AlGa2P3 (#115) was studied in r2SCAN, where its unit-cell edge length a equals 3.863 angstrom and its unit cell dimension c equals 16.37 angstrom. Te-site Cr (3-fold site) in beta-As2Te3 (#166) (on 1 of 21 sublattice sites) was studied in LDA (remark: doubtful: the moment doesn't fit the electron count, so bands are partly filled on this k-mesh), where its net spin magnetisation per cell equals 3.231 μB and its maximum local spin moment equals 2.912 μB. Mo2W5Nb (#139) was studied in PBEsol, where its average DOS within approximately ±0.4 eV of the Fermi level equals 0.458 states/eV per atom. Within MACE-MPA-0 (machine-learned potential), IrCaO3 (#148) is found to have an average volume per atom of 13 Å3/atom. In the lab, IrCaO3 (Cmcm) shows a volume of 11.29 Å³/atom (2 K, diffraction). In-site Pb in InAg5 (#189) (on 1 of 6 sublattice sites) was studied in PBEsol, where its energy of substitution equals 0.7 eV. Within PBEsol, the (11-20) face of HgSbAs (#160) (7.8-Å-thick slab) is found to have an E_surf of 0.3 J/m2. Within sX-LDA, a slab model of the (11-20) surface of IrKS2 (thickness ≈ 11 Å, indices referred to the ordered cell, Cs substituted for the outermost K) is found to have an electron affinity of 2.3 eV. Within HSEsol, PbCl2F (#139) is found to have an electron effective mass of 0.28 m_0.